crystal; symmetry; case; functional; remark; result; experiment
ZnSnSe₂; Pm; -; HSE03; -; "calculated width of the largest electronic gap close to E_F 0.568 eV; calculated E_gap (HOMO-LUMO) 0.568 eV"; -
rhombohedral BaTiO₃; -; neutral interstitial titanium, periodic cell with 35 atoms; HSEsol; -; "calculated width of the largest electronic gap close to E_F 1.934 eV; calculated E_gap (HOMO-LUMO) 0.000 eV; cell spin magnetic moment 2 μB; largest atomic spin magnetic moment 0.750 μB"; undoped BaTiO3 (perovskite, P4mm): band gap = 3.3 eV (approximate)
Mo₄SSeTe₆; P3m1; neutral tellurium vacancy defect (site 6 of 6), periodic cell with 36 atoms; hybrid DFT (HSE06); -; "calculated width of the largest electronic gap close to E_F 0.269 eV; calculated E_gap (HOMO-LUMO) 0.269 eV"; -
GeSiO₄; C2; neutral interstitial fluorine atom, periodic cell with 36 atoms; DFT-PBE; -; "calculated width of the largest electronic gap close to E_F 3.617 eV; calculated E_gap (HOMO-LUMO) 0.746 eV"; -
CaCrF4; I4/mcm; H substituting for F, 1 in 16; hybrid DFT (HSE06); -; "calculated width of the largest electronic gap close to E_F 4.575 eV; calculated E_gap (HOMO-LUMO) 4.575 eV; cell spin magnetic moment 16 μB; largest atomic spin magnetic moment 3.738 μB"; -
MgZn₄Te₅; Cm; -; DFT (r2SCAN); -; "calculated width of the largest electronic gap close to E_F 1.827 eV; calculated E_gap (HOMO-LUMO) 1.827 eV"; -
Al₂SeS; P-6m2; arsenic-on-sulfur substitution, site fraction 1/18; HSEsol; -; "calculated width of the largest electronic gap close to E_F 1.026 eV; calculated E_gap (HOMO-LUMO) 0.415 eV; cell spin magnetic moment 1 μB; largest atomic spin magnetic moment 0.216 μB"; -
Mg3S2Se; P-3m1; Te substituting for Se, 1 in 4; hybrid DFT (HSE06); -; "calculated width of the largest electronic gap close to E_F 2.314 eV; calculated E_gap (HOMO-LUMO) 2.314 eV"; -
Pb₂ScTaO₆; Amm2; -; RPBE; -; "calculated width of the largest electronic gap close to E_F 2.933 eV; calculated E_gap (HOMO-LUMO) 2.933 eV"; -
CsK5Cl6; C2/m; Te substituting for Cl (next to 6 K), 8.33% Te; HSE06@PBE; doubtful; "calculated width of the largest electronic gap close to E_F 2.775 eV; cell spin magnetic moment 1 μB; largest atomic spin magnetic moment 0.351 μB"; -
WSSe; -; bromine-on-sulfur substitution in a sheet, site fraction 1/12; DFT-PBEsol; -; "calculated width of the largest electronic gap close to E_F 1.572 eV; calculated E_gap (HOMO-LUMO) 0.000 eV"; -
GeSi₃O₈; Pmmm; -; DFT-PBEsol; -; "calculated width of the largest electronic gap close to E_F 3.892 eV; calculated E_gap (HOMO-LUMO) 3.892 eV"; -
MgZn₃O₄; P3m1; neutral zinc vacancy defect (site 4 of 6), periodic cell with 48 atoms; HSEsol; doubtful: the moment doesn't fit the electron count, so bands are partly filled on this k-mesh; "calculated width of the largest electronic gap close to E_F 1.872 eV; calculated E_gap (HOMO-LUMO) 0.000 eV; cell spin magnetic moment 0.516 μB; largest atomic spin magnetic moment 0.338 μB"; Mg0.25Zn0.75O (alloy, wurtzite, P63mc): band gap = 3.8 eV (film, 300 K, optical absorption)
LaYTa2O8; C2; -; HSEsol; -; "calculated width of the largest electronic gap close to E_F 5.576 eV; calculated E_gap (HOMO-LUMO) 5.576 eV"; -
NaCl-type BaS; -; -; hybrid DFT (HSE06); -; "calculated width of the largest electronic gap close to E_F 3.159 eV; calculated E_gap (HOMO-LUMO) 3.159 eV"; band gap = 3.81 eV (NaCl type, single crystal, 2 K, indirect, X conduction band to Gamma valence band)
layered LiCoO2; R-3m; Cl substituting for O, 1 in 14; DFT-PBE; -; "calculated width of the largest electronic gap close to E_F 0.681 eV; calculated E_gap (HOMO-LUMO) 0.000 eV"; -
Sn₃SiO₈; Immm; neutral oxygen vacancy defect (next to 1 Si and 2 Sn), periodic cell with 36 atoms; DFT-PBEsol; -; "calculated width of the largest electronic gap close to E_F 1.531 eV; calculated E_gap (HOMO-LUMO) 1.531 eV"; -
Ge₃Si₄; Cm; phosphorus-on-silicon substitution (site 3 of 8), 12.5% P substitution; rSCAN; -; "calculated width of the largest electronic gap close to E_F 0.490 eV; calculated E_gap (HOMO-LUMO) 0.000 eV"; -
InAl2P3; Pmm2; -; PBEsol+D3(BJ); -; "calculated width of the largest electronic gap close to E_F 1.360 eV; calculated E_gap (HOMO-LUMO) 1.360 eV"; -
BN; -; carbon-on-nitrogen substitution in a sheet, 11.1% C substitution; HSE06@PBE; -; "calculated width of the largest electronic gap close to E_F 3.235 eV; calculated E_gap (HOMO-LUMO) 1.715 eV; cell spin magnetic moment 1 μB; largest atomic spin magnetic moment 0.182 μB"; -
Al₂CS; R3m; -; DFT-PBE; -; "calculated width of the largest electronic gap close to E_F 0.911 eV; calculated E_gap (HOMO-LUMO) 0.911 eV"; -
Al2TaNbN4O2; P1; neutral O vacancy (next to 1 Al and 1 Ta), 30-atom cell; DFT-PBEsol; -; "calculated width of the largest electronic gap close to E_F 1.634 eV; calculated E_gap (HOMO-LUMO) 1.634 eV"; -
In₂BSbAs₂; Cm; -; r2SCAN+rVV10; -; "calculated width of the largest electronic gap close to E_F 0.423 eV; calculated E_gap (HOMO-LUMO) 0.423 eV"; -
MgZnO₂; P-4m2; neutral oxygen vacancy defect, periodic cell with 32 atoms; r2SCANh; -; "calculated width of the largest electronic gap close to E_F 3.298 eV; calculated E_gap (HOMO-LUMO) 3.298 eV"; MgZnO2 (alloy, P63mc): band gap = 4.5 eV (film)
HfZrO₄; Pc; neutral oxygen vacancy defect (site 1 of 4), periodic cell with 24 atoms; DFT-PBEsol; -; "calculated width of the largest electronic gap close to E_F 2.165 eV; calculated E_gap (HOMO-LUMO) 1.174 eV"; -
Li₅SbO₅; C2/m; neutral interstitial hydrogen atom, periodic cell with 44 atoms; PBE+D3; doubtful: the moment doesn't fit the electron count, so bands are partly filled on this k-mesh; "calculated width of the largest electronic gap close to E_F 2.527 eV; calculated E_gap (HOMO-LUMO) 0.000 eV"; -
GeSb2Te4; -; sheet; DFT-PBE; -; "calculated width of the largest electronic gap close to E_F 0.292 eV; calculated E_gap (HOMO-LUMO) 0.292 eV"; -
Al4PSbAs2; I-4; neutral As vacancy (site 1 of 2), 32-atom cell; HSEsol; -; "calculated width of the largest electronic gap close to E_F 0.634 eV; calculated E_gap (HOMO-LUMO) 0.000 eV"; -
Mg₄Se₃Te; Cm; antimony-on-selenium substitution (site 1 of 3), doped with 8.33% Sb, biaxially strained by -1.5% in the (001) plane ({10-11} in parent hexagonal indices); hybrid DFT (HSE06); -; "calculated width of the largest electronic gap close to E_F 1.325 eV; calculated E_gap (HOMO-LUMO) 0.928 eV; cell spin magnetic moment 1 μB; largest atomic spin magnetic moment 0.315 μB"; -
beta-InSe; -; zinc-on-indium substitution, site fraction 1/16; PBE0; -; "calculated width of the largest electronic gap close to E_F 0.844 eV; calculated E_gap (HOMO-LUMO) 0.000 eV"; undoped InSe (P63/mmc): band gap = 1.34 eV (12 K, photoluminescence)
Ge₄Si; C2/m; -; MS2; -; "calculated width of the largest electronic gap close to E_F 0.821 eV; calculated E_gap (HOMO-LUMO) 0.821 eV"; Ge0.8Si0.2 (diamond, random alloy, Fd-3m): band gap = 0.85 eV (300 K)
antifluorite K2O; Fm-3m; neutral K vacancy, 48-atom cell; DFT (r2SCAN); -; "calculated width of the largest electronic gap close to E_F 2.244 eV; calculated E_gap (HOMO-LUMO) 0.000 eV"; -